Computed values

Within HISS, Ca2Cu2Sn in Cmmm, no. 65 is found to have a computed band-gap energy of 0.0 eV.
Within HISS, MgCuInS3 in Cm is found to have a computed band-gap energy of 2.3 eV.
Ga4AlAs3Sb2 in R3m, no. 160 (+1.2% isotropic strain within the (10-10) plane) was studied in HISS, where its computed band-gap energy equals 0.6 eV.
Cs2BaH4 in I4/mmm, no. 139 was studied in WC, where its computed band-gap energy equals 2.3 eV.
Within HISS+SOC, K4TeSe in P4/mmm, no. 123 is found to have a computed band-gap energy of 2.9 eV.
WVS3Se in P3m1 (+1.5% biaxial strain in the (0001) plane, other dimensions held) was studied in DFT-LDA, where its computed band-gap energy equals 0.0 eV.
RbKHgP in P63mc, no. 186 was studied in HISS, where its computed band-gap energy equals 0.0 eV.
Within MN15-L, InAl2P2Sb in Cm, no. 8 (+1.2% strain applied along the [100] axis) is found to have a computed band-gap energy of 1.3 eV.
HfNi2Si2 in I4/mmm, no. 139 was studied in HISS, where its computed band-gap energy equals 0.0 eV.
BrF5 in Cmc21, no. 36 (under 4.5 GPa) was studied in r²SCAN+D3(BJ), where its computed band-gap energy equals 3.8 eV.
MgCu2GeTe4 in I-42m (+4.5% biaxial strain in the (001) plane) was studied in PBEsol+D3(BJ), where its computed band-gap energy equals 0.0 eV.
NbRuMo4 in Cmm2, no. 35 was studied in vdW-DF-cx, where its computed band-gap energy equals 0.0 eV.
ZrAgSi in P-6m2, no. 187 was studied in hybrid DFT (HSE06), where its computed band-gap energy equals 0.0 eV.
Ba2InO3F in P4/nmm (+1% biaxial strain in the (001) plane) was studied in DFT-LDA, where its computed band-gap energy equals 2.1 eV. In experiments on unstrained Ba2InO3F (P4/nmm), the band gap is 4.28 eV (powder, diffuse reflectance).
PbSnSSe in R-3m, no. 166 (-3% isotropic strain within the (0001) plane) was studied in DFT (r2SCAN), where its computed band-gap energy equals 0.0 eV.
Within hybrid DFT (HSE06), InAlTe3 in P21/m, no. 11 is found to have a computed band-gap energy of 1.2 eV.
Within r²SCAN+D3(BJ)-ATM, Cd2Zn3S3Se2 in Imm2 (+3% biaxial strain in the (010) plane) is found to have a computed band-gap energy of 1.4 eV.
Within DFT-LDA, Ga2CS in I-42d, no. 122 (-3.6% isotropic strain within the (100) plane) is found to have a computed band-gap energy of 1.4 eV.
Within hybrid DFT (HSE06), YPdZn in Cmcm, no. 63 is found to have a computed band-gap energy of 0.0 eV.
Pd3Cu5 in Cmmm, no. 65 (+0.8% strain applied along the [001] axis) was studied in DFT (PBEsol), where its computed band-gap energy equals 0.0 eV.
Within hybrid DFT (HSE06), SrBiS2Cl in C2/m, no. 12 (constrained to the CaBiS2Cl lattice) is found to have a computed band-gap energy of 2.8 eV.
Within TASK, monoclinic NiTi (+2% strain applied along the [100] axis) is found to have a computed band-gap energy of 0.0 eV. In the lab, unstrained NiTi (martensite, P21/m) shows a band gap of 0 eV (metallic, no gap).
Zr3PdCu2Al3 in P-62m was studied in DFT (r2SCAN), where its computed band-gap energy equals 0.0 eV.
NbVAl in Imma, no. 74 was studied in LDA (VWN), where its computed band-gap energy equals 0.0 eV.
Sc2B3N5 in Imm2, no. 44 was studied in TPSSh, where its computed band-gap energy equals 0.2 eV.
Within GW (G0W0 from HSE06), CaTi2O5 in Pmmn, no. 59 is found to have a computed band-gap energy of 5.9 eV.
CaLi2In in Fm-3m, no. 225 (constrained to the CaAu2In lattice) was studied in rSCAN, where its computed band-gap energy equals 0.0 eV.
Ge5SSeTe3 in Cm, no. 8 (+1% isotropic strain within the (001) plane) was studied in r²SCAN+SOC, where its computed band-gap energy equals 0.4 eV.
Within r²SCAN+D3(BJ), BiAsTe in C2/m, no. 12 (under 1 GPa) is found to have a computed band-gap energy of 0.0 eV.
Within PBEsol+DMFT, Cr2AlB2 MAB phase is found to have a computed band-gap energy of 0.0 eV.
Ti3C2Si in P63/mmc was studied in HSE03, where its computed band-gap energy equals 0.0 eV. As measured, it has a band gap of 0 eV (a metal, no gap).
HgSnSe in Cmme (at 4.5 GPa) was studied in hybrid DFT (HSE06), where its computed band-gap energy equals 0.0 eV.